Computed values

- C10H12N2O2S (P-1): r2SCAN + spin-orbit coupling spin-splitting energy ΔE (VB) 0.00 meV, valence-band linear Rashba/Dresselhaus spin-splitting coefficient 0.00 eV Å, conduction-band spin splitting 0.00 meV, conduction band spin splitting parameter α_c 0.00 eV Å
- manganese palladium phosphide (MnPd5P) (P4/mmm): r2SCAN meta-GGA magnetic moment per atom 0.7 Bohr magnetons per atom [experiment: saturation moment per atom = 0.5714 μB (anti-CeCoIn5-type tetragonal, powder, 2 K, isothermal magnetization)]
- mercury plutonium fluoride (Hg2PuF4) (C2/m): r2SCAN meta-GGA DOS at E_F with SOC 0.52 per eV per atom
- LaRuPtGa2 intermetallic (P4/nmm): r2SCAN meta-GGA number of electrons in occupied 5d states per Pt atom 9.0, normalized first moment of the occupied Pt 5d projected density of states about E_F -3.54 eV, number of electrons in occupied 4s states per Ga atom 1.2, normalized first moment of the occupied Ga 4s projected density of states about E_F -6.68 eV, number of electrons in occupied 4p states per Ga atom 2.0, normalized first moment of the occupied Ga 4p projected density of states about E_F -3.12 eV
- TlAg(CO3)2 (R-3): r2SCAN meta-GGA elastic constant C11 131 GPa, elastic constant C12 75.7 GPa, elastic constant C13 61.8 GPa, elastic constant C33 71.9 GPa, elastic constant C44 17.9 GPa, elastic constant C14 6.1 GPa
- Ga2CrVO6 (R3): r2SCAN+U theoretical smallest direct band-gap energy E_g,dir 1.57 eV
- ZnIrAsO6 (P-31c): r2SCAN meta-GGA Bader partial charge averaged over Zn sites 1.46 e, Bader partial charge averaged over Ir sites 2.03 e, Bader partial charge averaged over As sites 2.80 e, Bader partial charge averaged over O sites -1.05 e
- sodium yttrium bismuth sulfide (Na3YBi2S6) (C2/m): r2SCAN shifted to the HSE06 gap + spin-orbit coupling theoretical absorption threshold measured from the band-gap energy 0.28 eV, photon energy at which the direct absorption coefficient reaches 10 μm⁻¹ 2.55 eV, α_direct at λ = 589 nm 0.00 per μm, ideal solar conversion efficiency of a 0.5 micron thick PV cell without phonon-assisted absorption 12.8 %
- calcium zirconium antimonide (CaZrSb2) (R-3m): r2SCAN+rVV10 average interband ε₂ between 800 and 2500 nm 17
- scandium iridium silicide (Sc3Ir7Si4) (C2/m): r2SCAN meta-GGA formation energy -1.0 eV atom⁻¹
- strontium palladium zinc germanide (Sr2Pd4ZnGe3) (P-4m2): r2SCAN meta-GGA shear modulus G 25.6 GPa, tensile modulus 70.3 GPa, Poisson's ratio 0.37, mass density 7.45 g cm⁻³, bulk modulus under hydrostatic loading 92.6 GPa, A_U 1.4
- yttrium cobalt boride (YCoB4) (Pbam): r2SCAN meta-GGA Bader partial charge averaged over Y sites 1.79 e, Bader partial charge averaged over Co sites 0.31 e, Bader partial charge averaged over B sites -0.52 e
- hafnium vanadium antimonide (Hf6VSb2) (P-62m): r2SCAN meta-GGA relative change in magnetic moment per unit volumetric strain, (dM/M)/(dV/V) 7.90, bulk modulus under hydrostatic loading 115 GPa
- C14H12O5 (P-1): r2SCAN+rVV10 first-order pressure coefficient of the electronic gap -70.7 meV/GPa, theoretical slope of E_g versus the natural logarithm of volume 0.85 eV, theoretical volume deformation potential of the minimum direct band gap 1.05 eV, bulk modulus under hydrostatic loading 12.0 GPa
- Ba2MnTaO6 (Pnma): r2SCAN+U theoretical smallest direct band-gap energy E_g,dir 1.57 eV, theoretical E_g^SOC 1.26 eV
- MgRh2Ir intermetallic (Imm2): r2SCAN meta-GGA theoretical E_g^SOC 0.00 eV